rock-salt lead telluride by DFT-r2SCAN => compression modulus 43 GPa [experiment: bulk modulus 38.9 GPa (NaCl-type, 298 K, X-ray diffraction)]
NbN (P63mc) by DFT-PBE => compression modulus 226 GPa [experiment: NbN (hexagonal epsilon-NbN, P63/mmc): bulk modulus 373.3 GPa (ceramic, 300 K, ultrasonic interferometry)]
rock-salt strontium telluride by DFT-PBEsol => compression modulus 36 GPa [experiment: bulk modulus 40 GPa]
Cd5S4Te (R3m) by PET-MAD-S 1.6 (machine-learned potential) => compression modulus 55 GPa
SnSi5C6 (Pm) by MACE-MPA-0 (machine-learned potential) => compression modulus 191 GPa
CoRh (Cmcm) by DFT-PBEsol (remark: not the ground state) => compression modulus 233 GPa
V3PdZn8 (P4/mmm) by MACE-MPA-0 (machine-learned potential) (remark: not the ground state) => compression modulus 122 GPa
CoPd2Pt (P2/m) by EAM (force field) => compression modulus 246 GPa
lonsdaleite germanium by DFT-PBE => compression modulus 60 GPa [experiment: Ge (phase not stated): bulk modulus 75.4 GPa (273 K, cubic, from single-crystal elastic constants)]
iridium by DFT-PBEsol => compression modulus 386 GPa [experiment: bulk modulus 341 GPa (fcc, 300 K, neon pressure medium, to 70 GPa, XRD compression)]
Ni4SiV3 (Pm) by PET-OMat-S (machine-learned potential) => compression modulus 191 GPa
Co2PtNiGe8 (C2/m) by PET-OMat-S (machine-learned potential) => compression modulus 119 GPa
Na2TaNbO6 (P4/m) by SevenNet-l3i5 (machine-learned potential) => compression modulus 129 GPa
B1 lanthanum phosphide by PW91 => compression modulus 72 GPa [experiment: bulk modulus 67 GPa]
Al3NiN (Pm-3m) by DFT-PBEsol => compression modulus 156 GPa
sphalerite (zinc sulfide) by Stillinger-Weber (force field) => compression modulus 79 GPa [experiment: bulk modulus 77.1 GPa (sphalerite, 298 K, adiabatic, from single-crystal constants)]
Ba2TiPbO6 (P4/mmm) by DFT-PBEsol => compression modulus 143 GPa
ordered Si0.5Sn0.5 (F-43m) by LAK => compression modulus 61 GPa
ordered AlP0.2As0.8 (R3m) by PET-MAD-S 1.6 (machine-learned potential) => compression modulus 70 GPa
Ga2Al3P4As (R3m) by PET-MAD-S 1.6 (machine-learned potential) => compression modulus 77 GPa
GeSi3C3Sn (Pmm2) by GFN1-xTB (tight binding) => compression modulus 158 GPa
CaZn2O3 (C2) by rigid-ion Morse (force field) => compression modulus 116 GPa
rock-salt titanium carbide by PET-OMAD-S (machine-learned potential) => compression modulus 277 GPa [experiment: bulk modulus 242 GPa (cubic, polycrystal, 293 K)]
W5MoN6 (Imm2) by PET-OMAD-S (machine-learned potential) => compression modulus 354 GPa